## Ti$_{2}$SiMoC$_{4}$ in P3m1
PBEsol+DMFT results
maximum dynamically screened moment of a d shell in the paramagnetic state: 0.203 μB
maximum short-time (τ = 0) d-shell moment: 1.722 μB
quasiparticle mass enhancement factor m*/m$_{b}$: 1.167

## C$_{9}$H$_{6}$FeO$_{8}$ in P$\bar{1}$, at 1.5 GPa
r2SCAN+D3(BJ) results
length of lattice vector a: 6.055 Å
unit cell dimension c: 10.04 Å
mass density: 1.994 g cm⁻³
mean NN distance: 1.173 Å
shortest C nearest-neighbour distance: 1.082 Å
maximum distance from C to its first-shell neighbors: 1.341 Å

## Ag$_{7}$Sn intermetallic in Fmmm
HSE06 results
ΔH$_{f}$: -0.01 eV per atom

## Au5Sn4Bi in P3m1
vdW-DF-C09 results
remark: doubtful: it includes the strain energy of another functional's geometry
ΔH$_{f}$: 0.04 eV per atom

## W$_{2}$Pt$_{4}$Ni$_{3}$ intermetallic in C2/m, +2.4% uniaxial strain along [100]
r2SCAN results
maximum distance from Pt to its first-shell neighbors: 2.814 Å
mean strain normal to the load axis: -0.788 %

## SrBiO$_{3}$ (strontium bismuth oxide) in P2$_{1}$/c, +1.5% biaxial strain in the (010) plane
r2SCAN results
maximum distance from Bi to its first-shell neighbors: 2.362 Å
out-of-plane strain ε$_{⊥}$ for the (010) orientation: -1.295 %

## C7H4BrNO in P21, at 1 GPa
HSE06+D3 results
calculated E$_{g}$: 3.53 eV

## NbCo3Te4 in P-43m
LDA results
density of states within about 0.2 eV of the Fermi energy: 0.740 states/eV per atom

## Hf$_{5}$Pb intermetallic in Cmmm, on the lattice of Nb5Pb
TM results
density of states within about 0.2 eV of the Fermi energy: 1.235 states/eV per atom

## Cu$_{2}$CdGeTe$_{4}$ in I$\bar{4}$2m, +2.4% biaxial strain in the (001) plane
B3LYP results
calculated E$_{g}$: 0.82 eV

## In$_{3}$Ga$_{4}$BAs$_{8}$ in P3m1
PET-OMAD-S (machine-learned potential) results
remark: without LO-TO splitting
highest Γ-point phonon frequency: 581 1/cm

## ordered Mo$_{0.5}$W$_{0.5}$N$_{2}$ in P$\bar{6}$m2, +3% biaxial strain in the (11-20) plane
PBEsol results
V/N: 9.8 Å3/atom

## Ta$_{3}$Zr$_{2}$CN$_{4}$ in P3m1
PBEsol results
density of states within about 0.2 eV of the Fermi energy: 0.514 states/eV per atom

## Ni4FeGa5 in P4/mmm
PBEsol results
ΔH$_{f}$: -0.37 eV per atom

## Ru2IrO6 in P-3m1, +1.6% biaxial strain in the (0001) plane
AM05 results
density of states within about 0.2 eV of the Fermi energy: 0.339 states/eV per atom

## MnCu4S5 in I-4
HSE06 results
calculated E$_{g}$: 0.00 eV

## LaPdPtGe$_{2}$ (lanthanum palladium platinum germanide) in C2
r2SCAN results
mass density: 9.874 g cm⁻³
mean NN distance: 2.643 Å
length of lattice vector a: 6.103 Å
b-axis lattice constant: 19.41 Å
unit cell dimension c: 5.795 Å
conventional unit-cell parameter β: 120.6 degrees

## rhombohedral LaNiO$_{3}$, +2.4% uniaxial strain along [1-100]
HSE06 results
V/N: 11.1 Å3/atom
lab value: unstrained LaNiO3 (R-3c): volume = 11.25 Å³/atom (diffraction)

## Ti2N2S in Cmc21
r2SCAN results
length of lattice vector a: 11.41 Å
b-axis lattice constant: 5.934 Å
unit cell dimension c: 5.331 Å
mass density: 2.868 g cm⁻³
mean NN distance: 1.975 Å
shortest Ti nearest-neighbour distance: 1.897 Å

## Mn$_{4}$Pd$_{8}$MgInBi$_{2}$ in C2/m
HSE06 results
density of states within about 0.4 eV of the Fermi energy: 0.275 states/eV per atom
degree of spin polarisation around E$_{F}$: -8.69 %
maximum atom-resolved spin moment: 4.533 μB

## U$_{3}$Os$_{2}$NiAl$_{3}$ intermetallic in P$\bar{6}$2m
r2SCAN results
calculated E$_{g}$: 0.00 eV

## Cu$_{2}$SiSe$_{3}$ in Cc, +1.5% biaxial strain in the (100) plane
PET-OMat-S (machine-learned potential) results
V/N: 21.7 Å3/atom

## WPd$_{3}$Cu$_{2}$ intermetallic in P4/mmm, +2% biaxial strain in the (001) plane
r2SCAN results
out-of-plane strain ε$_{⊥}$ for the (001) orientation: -3.172 %

## Ca$_{2}$OPo in P4/nmm
r2SCAN results
remark: doubtful
reciprocal of the direction-averaged inverse hole effective mass: 0.642 m_e

## Sc5Co4Ge in P4/mmm
LDA results
remark: doubtful
bulk modulus K: 132 GPa

## chrysene (C$_{18}$H$_{12}$), at 1 GPa
SCC-DFTB+LJ (tight binding) results
remark: doubtful
electron band mass: 6.18 m_e

## Ba$_{2}$ScTaO$_{6}$ (barium scandium tantalum oxide) in P4/mmm
MACE-MPA-0 (machine-learned potential) results
ΔH$_{f}$: -3.27 eV per atom

## Pt in R-3m
PBEsol+SOC results
density of states within about 0.2 eV of the Fermi energy: 1.662 states/eV per atom

## PdPtSi$_{2}$ (palladium platinum silicide) in P4mm, +0.5% uniaxial strain along [100]
r2SCAN results
V/N: 14.4 Å3/atom

## Na2InH5 in P4/mmm
r2SCAN results
ΔH$_{f}$: 0.04 eV per atom

## hexagonal Gd$_{2}$O$_{3}$ in P$\bar{3}$m1, -0.8% biaxial strain in the (11-20) plane
r2SCAN results
reciprocal of the direction-averaged inverse hole effective mass: 1.021 m_e
maximum atom-resolved spin moment: 6.750 μB

## PtPd3Ni4 in I4/mmm, -1.5% biaxial strain in the (001) plane
PBEsol results
density of states within about 0.2 eV of the Fermi energy: 1.542 states/eV per atom
degree of spin polarisation around E$_{F}$: -68.49 %
maximum atom-resolved spin moment: 0.742 μB
E$_{strain}$: 4.435 meV/atom
average in-plane normal stress (+ tensile, − compressive): -3.773 GPa